{"formula": "C5H10N2O6", "sg": "P21", "case": "6 GPa", "xc": "HSE06+D3(BJ)", "calculated band gap [eV]": 6.51}
{"formula": "Ba2ZnWO6", "sg": "Fm-3m", "xc": "DFT-r2SCAN", "average volume per atom [Å³ per atom]": 13.5, "measured": "volume = 13.37 Å³/atom (diffraction)"}
{"formula": "zinc nickel oxide (ZnNiO2)", "sg": "Pmmm", "xc": "rigid-ion Morse (force field)", "incompressibility [GPa]": 192}
{"formula": "As2O3 (arsenic trioxide)", "sg": "R3m", "case": "uniaxial strain ∥ [1-100]: -3%, transverse dimensions constant", "xc": "SCAN+rVV10", "electron band mass [m_e]": 1.18}